First-principles data

formula; symmetry; system; method; remark; result; experimental value
ZrHfC2; R-3m; -; WC; -; density of states within about 0.4 eV of the Fermi level 0.157 states/eV per atom; -
WC-type NbN; P-6m2; (11-20) surface, 7.3 Å film; r²SCAN; doubtful: it includes the strain energy of another functional's geometry; surface energy 3.2 J/m²; -
Ni3CoFe2O8; R-3m; -; rSCAN; doubtful; "density of states within about 0.4 eV of the Fermi level 0.345 states/eV per atom; spin polarisation near the Fermi level 69.78 %"; -
TaAlO4(001) surface; C2/m; 6.2 Å film; GGA-PBE; -; calculated smallest direct gap 4.248 eV; -
TiTaAl4; Amm2; -; PET-OMat-S (machine-learned potential); -; formation energy -0.3 eV per atom; -
C54-TiSi2; -; under -3% of biaxial strain in the (010) plane; GGA-PBE; -; density of states within about 0.4 eV of the Fermi level 0.348 states/eV per atom; -
AlGaAsSb(11-20) surface; P3m1; 6.2 Å film; LAK; -; calculated smallest direct gap 1.084 eV; -
SnHfO4; Cmmm; neutral point defect Li_i, 24-atom cell, from the pure elements; GGA-PBE; -; formation energy -0.2 eV; -
In2AsSb(11-20) surface; P3m1; 9.1 Å film; r²SCAN; -; ionization energy 5.1 eV; -
Pb5S2Se3; C2/m; neutral point defect v_Se (site 2 of 2), 30-atom cell; GGA-PBEsol; doubtful; calculated widest gap near the Fermi level 0.246 eV; -
Bi2Sb2SeTe5; C2/m; free-standing 2D crystal, 2 layers; HSE06; -; calculated band gap 0.6 eV; -
GaAlNP; Pmm2; O substituting for P, 25% O; GGA-PBE; -; density of states within about 0.4 eV of the Fermi level 0.122 states/eV per atom; -
SnGeS2Se2; Cm; -; revPBE+D3(BJ); doubtful: the gap is so narrow that the bands may be crossed or inverted; calculated smallest direct gap 0.372 eV; -
WSeS; C2/m; free-standing 2D crystal, 4 layers; r²SCAN+D3(BJ)-ATM; -; calculated smallest direct gap 1.658 eV; WSeS (alloy, P63/mmc): optical gap = 1.77 eV (1 layer, micro-photoluminescence peak)
CaPbHf2O6; I-42m; -; GGA-PBE; -; formation energy -3.0 eV per atom; -
TiSe2O6; P2_1/c; -; GGA-PBEsol; -; volume 14 Å³ per atom; volume = 13.75 Å³/atom (diffraction)
W2MoTa3N6; P3; -; GGA-PBEsol; -; formation energy -0.9 eV per atom; -
GeBiSbSe4; R3m; sheet, 1 layer; HSE06; -; calculated band gap 0.4 eV; -
NiTaSi(110) surface; F-43m; 6.0 Å film; WC; doubtful: it includes the strain energy of another functional's geometry; surface energy 2.3 J/m²; -
rutile HfO2(001) surface; P4_2/mnm; 6.4 Å film; r²SCAN; -; electron affinity 1.9 eV; HfO2 (phase not stated): electron affinity = 2.5 eV
B5P3As2; Imm2; point defect S_P (site 2 of 2), 1 in 9; PET-MAD-S 1.6 (machine-learned potential); -; substitution energy 0.6 eV; -
NiFeB(010) surface; Ima2; 7.5 Å film; GGA-PBEsol; -; "mean distance to the nearest neighbour 2.028 Å; distance between the film's outermost nuclei 6.537 Å; shortest distance between two atoms 1.898 Å"; -
wurtzite InN; P63mc; (11-20) surface, 7.1 Å film; r²SCAN; -; electron affinity 4.8 eV; InN (P63mc): electron affinity = 5.8 eV (approximate value)
c-BN(110) surface; -; 16.6 Å film; GGA-PBE; -; ionization energy 6.7 eV; -
HfSSe; -; neutral Se vacancy in a sheet, 36-atom cell; HSE06; -; electron affinity 4.7 eV; -
NbMoS4; P-3m1; neutral Nb vacancy, 36-atom cell; PBE+D3(BJ); -; density of states within about 0.4 eV of the Fermi level 0.347 states/eV per atom; -
ilmenite-type MgSnO3; R-3; -; HSE06@PBE; -; calculated band gap 4.1 eV; MgSnO3 (phase not stated): optical gap = 3.38 eV (film, direct allowed, spray-deposited from 1:1 Mg:Sn solution, annealed at 500 C, Tauc plot)
fluorite-type CuAl2; Fm-3m; neutral point defect Al_i, 24-atom cell, Al-rich; MACE-MPA-0 (machine-learned potential); -; formation energy 0.9 eV; -
NaAgCl2; P4/mmm; (110) surface, 5.5 Å film; HSE06@PBE; -; calculated band gap 3.3 eV; -
ReMoS4; C2/m; free-standing 2D crystal, 2 layers; GGA-PBE; -; density of states within about 0.2 eV of the Fermi level 0.458 states/eV per atom; -
AlTa; R-3m; neutral point defect v_Ta, 32-atom cell, Ta-rich; MACE-MPA-0 (machine-learned potential); -; formation energy 2.0 eV; -
chalcopyrite MgSiAs2; I-42d; (110) surface, 8.4 Å film; PBEsol+D3(BJ); -; ionization energy 5.2 eV; -